In2Ga6TeSe7 in P3m1 (+5.4% shear strain between [1-100] and [0001]) was studied in HSE06@PBE, where its theoretical smallest direct gap equals 0.976 eV.

When ZnSe (F-43m) is measured, the band gap is 2.7 eV (zincblende, 298 K). zinc-blende ZnSe was studied in GW (G0W0@PBE), where its theoretical smallest direct gap equals 2.091 eV.

Experiment gives unstrained LaAlO3 (R-3c) a band gap of 5.6 eV (single crystal, optical measurement). cubic LaAlO3 in Pm-3m (-1.5% biaxial strain in the (110) plane) was studied in GW (G0W0@PBEsol), where its theoretical smallest direct gap equals 4.885 eV.

Within HSE06@PBE, HfZn2SiO6 in R3 is found to have a theoretical smallest direct gap of 5.397 eV.

Within HSE06@PBE, ordered Ba0.5Ca0.5ZrO3 in P4/mmm is found to have a theoretical smallest direct gap of 5.454 eV.

W2SeTe3 in P3m1 (-2.4% biaxial strain in the (0001) plane, other dimensions held) was studied in rev-vdW-DF2, where its theoretical smallest direct gap equals 1.081 eV.

ordered BaHf0.25Zr0.75O3 in Im-3m (biaxial ε_∥ = -1%, (001) plane) was studied in HSE06@PBE, where its theoretical smallest direct gap equals 5.213 eV.

Within GW (G0W0@PBE), AlIn2P2As in Cm is found to have a theoretical smallest direct gap of 1.562 eV.